{"formula": "CaF₂", "sg": "No. 225", "xc": "rSCAN", "theoretical band gap [eV]": 7.97, "experiment": "band gap 12.0 eV (approximate value)"}
{"formula": "Ag₃AuCu₂Sn₂", "sg": "No. 38", "case": "at p = 5 GPa", "xc": "LAK", "theoretical band gap [eV]": 0.00}
{"formula": "AuSn₂", "sg": "No. 139", "case": "(001) biaxial strain, ε = -2.4%", "xc": "revPBE", "theoretical band gap [eV]": 0.00, "experiment": "unstrained AuSn2 (Pbca): band gap 0 eV (a metal, no gap)"}
{"formula": "InGa₃O₆", "sg": "No. 146", "case": "uniaxially strained by -2.25% along [0001]", "xc": "HSE06@PBE", "theoretical band gap [eV]": 3.82, "experiment": "(In0.25Ga0.75)2O3 (alloy): band gap 4.55 eV (film)"}
{"formula": "Ga₄TeSSe₂", "case": "freestanding sheet", "xc": "HSE06@PBE", "theoretical band gap [eV]": 2.23}
{"formula": "SnGe₅", "sg": "No. 4", "xc": "LDA", "theoretical band gap [eV]": 0.30}
{"formula": "K6ZnS4", "sg": "P63mc", "xc": "PBE", "theoretical band gap [eV]": 2.00}
{"formula": "BePdF₆", "sg": "No. 148", "xc": "WC", "theoretical band gap [eV]": 1.48}
{"formula": "BaBrI", "sg": "No. 216", "xc": "GW (G₀W₀@LDA)", "theoretical band gap [eV]": 5.90, "experiment": "BaBrI (Pnma): band gap 5.58 eV (measured exciton peak)"}
{"formula": "RuCo₃Si₄", "sg": "No. 146", "case": "(10-10) biaxial strain, ε = +3%", "xc": "PBE", "theoretical band gap [eV]": 0.00}
{"formula": "HfSnTe₃S", "sg": "No. 6", "case": "[010]–[100] shear strain: +3%", "xc": "optB86b-vdW", "theoretical band gap [eV]": 0.00}
{"formula": "monoclinic WO3", "sg": "P21/c", "xc": "PBE0@PBE", "theoretical band gap [eV]": 3.84, "experiment": "band gap 2.7 eV (indirect)"}
{"formula": "In₃Al₂P₅", "sg": "No. 160", "case": "uniaxially strained by +0.8% along [0001]", "xc": "PBEsol", "theoretical band gap [eV]": 1.11, "experiment": "In3Al2P5 (alloy, P63mc): band gap 2.23 eV (nanostructure, 300 K, photoluminescence)"}
{"formula": "K2ClBr", "sg": "P4/mmm", "xc": "HSE06+D3(BJ)", "theoretical band gap [eV]": 5.23}
{"formula": "Lu₂CH₂", "sg": "No. 119", "case": "at the lattice parameters of Y₂CH₂", "xc": "rev-vdW-DF2", "theoretical band gap [eV]": 0.61}
{"formula": "Hf₃SiO₈", "sg": "No. 65", "xc": "PBEsol", "theoretical band gap [eV]": 1.57}
{"formula": "WMoS4", "sg": "P-6m2", "case": "at 4 GPa", "xc": "revPBE", "theoretical band gap [eV]": 0.69, "experiment": "WMoS4 (alloy, P63/mmc) at ambient pressure: band gap 1.4 eV (photoluminescence at ambient conditions)"}
{"formula": "Zr₂Se₃S", "sg": "No. 8", "case": "at the lattice parameters of Sn₂Se₃S", "xc": "LDA", "remark": "doubtful: the gap is so narrow that the bands may be crossed or inverted", "theoretical band gap [eV]": 0.05}
{"formula": "Cd₄Ga₂O₇", "sg": "No. 194", "xc": "PBE", "theoretical band gap [eV]": 0.00}
{"formula": "Pb3Hf2TiO9", "sg": "P4/mmm", "xc": "r2SCANh", "theoretical band gap [eV]": 2.79}
{"formula": "WSeTe", "sg": "No. 187", "case": "(0001) biaxial strain, ε = -0.75%", "xc": "PBE+D3(BJ)", "theoretical band gap [eV]": 0.70}
{"formula": "YCl₃", "sg": "No. 176", "case": "uniaxially strained by -1.6% along [0001]", "xc": "HSE06@PBE", "theoretical band gap [eV]": 5.36}
{"formula": "KNaSe", "sg": "Pnma", "xc": "PBEsol", "theoretical band gap [eV]": 2.07}
{"formula": "BVSi₂", "sg": "No. 160", "case": "at p = 2 GPa", "xc": "PBE", "theoretical band gap [eV]": 0.00}
{"formula": "NiBr2", "sg": "R-3m", "case": "+1.6% biaxial strain in the (0001) plane", "xc": "vdW-DF-C09", "theoretical band gap [eV]": 0.45, "experiment": "unstrained NiBr2 (R-3m): band gap 3.5 eV (single crystal, 100 K, photoconductivity)"}
{"formula": "MgCr2S4", "sg": "Fd-3m", "case": "on the lattice of CdCr2S4", "xc": "HSE06", "theoretical band gap [eV]": 2.34}
{"formula": "Ta₃FeS₆", "sg": "No. 182", "case": "spin-restricted", "xc": "r2SCAN", "theoretical band gap [eV]": 0.00, "experiment": "Ta3FeS6 (P6322): band gap 0 eV (metallic, no gap)"}
{"formula": "YTiAl₂O₆", "sg": "No. 121", "xc": "PBEsol0", "theoretical band gap [eV]": 3.19}
{"formula": "Li₂MnV₃O₈", "sg": "No. 160", "case": "at p = 4 GPa", "xc": "mBJ", "theoretical band gap [eV]": 0.42}
{"formula": "ZrSnPtSe₆", "sg": "No. 146", "xc": "mBJ", "theoretical band gap [eV]": 0.86}
{"formula": "zinc-blende InP", "xc": "PBE", "theoretical band gap [eV]": 0.68, "experiment": "band gap 1.35 eV (300 K)"}
{"formula": "AlIn₂Ga₃N₆", "sg": "No. 8", "xc": "GLLB-SC", "theoretical band gap [eV]": 1.98}